Computed values

1. rhombohedral barium hexafluoronickelate(IV) (space group R-3m, rhombohedral): DD-r²SCANH calculated smallest direct gap 5.855 eV
2. hexagonal strontium nickelate (space group P63/mmc, hexagonal), uniaxially strained by +3% along [1-100], zero transverse strain: MS1 calculated smallest direct gap 2.208 eV
3. tetragonal ordered Ba0.5Sr0.5Cl2 (space group P4/mmm, tetragonal), (110) plane strained biaxially by +1.6%: HSE06 calculated smallest direct gap 6.436 eV, hole mass (harmonic mean over directions) 1.100 m_e, energy relative to the unstrained cell 3.336 meV/atom, mean in-plane stress, positive in tension 1.058 GPa
4. orthorhombic ordered MgSe0.125Te0.875 (space group Pmm2, orthorhombic), uniaxial strain ε = +1.5% along [010]: HSE06 calculated smallest direct gap 3.007 eV, hole mass (harmonic mean over directions) 0.468 m_e, energy relative to the unstrained cell 0.869 meV/atom, uniaxial stress, positive in tension 0.567 GPa
5. AgC2N3 (space group Pnma), at 8 GPa: LDA calculated smallest direct gap 2.912 eV
6. orthorhombic elemental selenium (space group Cmcm, orthorhombic): DSH calculated smallest direct gap 1.929 eV, median energy of the optical transitions 3.713 eV [measured: Se (P3221): smallest direct gap 1.95 eV (at an unstated temperature)]
7. monoclinic calcium selenite (space group P21/c, monoclinic), (010) plane strained biaxially by -0.75%: r²SCANh calculated smallest direct gap 5.835 eV
8. monoclinic cobalt phosphoselenide (space group P21/c, monoclinic), (100) plane strained biaxially by +2.4%: HSEsol calculated smallest direct gap 1.376 eV
9. trigonal BiMgKI6 (space group P312, trigonal), (0001) plane strained biaxially by +1.5%: r²SCAN+rVV10 calculated smallest direct gap 3.092 eV
10. monoclinic tantalum oxide triiodide (space group C2/m, monoclinic): HSE06+D3(BJ) calculated smallest direct gap 1.831 eV
11. Co8P8Te5Se3 (space group P1): GW (G0W0@PBEsol) calculated smallest direct gap 0.928 eV
12. cubic calcium monotelluride (space group Pm-3m, cubic), at 0.5 GPa: SCAN calculated smallest direct gap 0.183 eV
13. GeN (space group Pnnm): GW (G0W0@r²SCAN) (remark: doubtful: the result may owe much to the strain of another method's geometry) calculated smallest direct gap 2.403 eV
14. triclinic UN2O4Br4 (space group P-1, triclinic): r2SCAN calculated smallest direct gap 1.702 eV
15. La2Y3LuO9 (space group P3m1): HSE06@PBE calculated smallest direct gap 5.777 eV
16. SeO2 (space group P42/mbc), -1.2% uniaxial strain along [100]: GW (G0W0@r²SCAN) calculated smallest direct gap 5.625 eV, median energy of the optical transitions 8.985 eV